First-principles data

compound & symmetry & case & functional & remark & result & experimental value \\
\hline
CdCN2 & R-3m & - & optB86b-vdW & - & volume 13.3 Å3/atom & volume 13.10 Å³/atom (diffraction) \\
Mg2LaTaO6 & R-3 & - & SevenNet-0 (machine-learned potential) & - & C$_{44}$ 61.00 GPa; Hill-averaged Poisson ratio 0.297; longitudinal sound speed in the polycrystalline material 6.316 km/s; S-wave velocity of the polycrystalline material 3.393 km/s; Debye temperature (elastic) 477.9 K & - \\
Mg$_{2}$NBr & R$\bar{3}$m & - & GGA-PBEsol & - & modulus of rigidity (Hill average) 51.52 GPa; isotropic Young's modulus in the Voigt–Reuss–Hill (VRH) scheme 127.7 GPa; C$_{11}$ 202.8 GPa; C$_{12}$ 44.51 GPa; C$_{13}$ 25.83 GPa & - \\
GaAl2N3 & P63mc & at 12 GPa & PET-OMat-S (machine-learned potential) & - & orientation-averaged phonon thermal conductivity at 300 K 169.4 W/(m K); basal-plane (⊥ c) lattice thermal conductivity at T = 300 K 199.4 W/(m K); lattice thermal conductivity in the c direction at 300 K 109.5 W/(m K); directionally averaged lattice thermal conductivity at 300 K without isotope scattering 180.2 W/(m K) & - \\
WC-type ZrTe & - & - & HSE06 & without LO-TO splitting & top zone-centre optical mode 212 cm-1 & - \\
Sn$_{3}$Cu$_{4}$Au & Pmm2 & - & r²SCAN & - & lattice parameter a 4.117 Å; lattice parameter b 5.006 Å; lattice constant c 7.000 Å; calculated density 9.293 g/cm³; mean nearest-neighbor separation 2.574 Å; average distance from Sn to its 6 nearest neighbors 2.672 Å & - \\
Al$_{3}$GaAsSb$_{3}$ & P3m1 & +2.4% strain along [0001], no Poisson relaxation & PET-OMAD-S (machine-learned potential) & - & wavenumber of the lowest-lying optical phonon at the Brillouin zone centre (negative if imaginary) 42.83 cm-1 & - \\
ZnCuIr$_{2}$ & P4mm & uniaxial strain ε = -0.75% along [100] & r2SCAN+rVV10 & - & volume 13.3 Å3/atom & - \\